Calculated properties

Compound  Symmetry  System  Method  Result  observed
TaGeSi  Fdd2  -  LDA  length of lattice vector a 4.825 Å; cell parameter along the b axis 8.703 Å; lattice parameter c 8.485 Å; mass per unit volume 10.50 g/cm³; mean nearest-neighbor separation 2.564 Å; minimum atomic pair distance r_min 2.540 Å  -
β-vanadium pentoxide  P21/m  -  PBE+D3(BJ)  length of lattice vector a 6.316 Å; cell parameter along the b axis 3.547 Å; lattice parameter c 7.270 Å; mass per unit volume 3.708 g/cm³; mean nearest-neighbor separation 1.699 Å; β (conventional cell) 90.03 deg  a = 7.102, b = 3.567, c = 6.274 Å (powder X-ray diffraction, on the paper's own axes); V2O5 (Pmmn): density 3.35 g/cm³ (298 K)
Ge3SSeTe  Cm  (11-20) biaxial strain, ε∥ = -1.5%  PBE  length of lattice vector a 6.841 Å; cell parameter along the b axis 4.032 Å; lattice parameter c 10.26 Å  -
InCo3BiS2  R-3m  Ge substituting for Bi, 1 of 4 replaced  PBEsol  length of lattice vector a 5.271 Å; lattice parameter c 13.29 Å; mean distance between the dopant and its 8 nearest neighbours 2.611 Å; change in average atomic volume -2.408 %  -
TiPtSe2Te2  Pm  -  PBE+D3(BJ)  length of lattice vector a 5.945 Å; cell parameter along the b axis 3.733 Å; lattice parameter c 6.147 Å  -
ordered Si0.5Ge0.5  Pmma  -  PBEsol  length of lattice vector a 3.927 Å; cell parameter along the b axis 3.936 Å; lattice parameter c 5.547 Å; mass per unit volume 3.901 g/cm³; mean nearest-neighbor separation 2.388 Å; shortest distance between non-H atoms 2.369 Å  -
Pt3TeSe5  P3m1  Sb substituting for Se (site 3 of 5), 1 of 20 replaced  PBE+D3(BJ)  length of lattice vector a 3.831 Å; lattice parameter c 14.57 Å; mean distance between the dopant and its 3 nearest neighbours 2.673 Å; change in average atomic volume 0.608 %  -
HfNb2CN2  P-3m1  -  PBEsol  length of lattice vector a 3.146 Å; lattice parameter c 7.686 Å; mass per unit volume 10.19 g/cm³; mean nearest-neighbor separation 2.200 Å; minimum atomic pair distance r_min 2.188 Å  -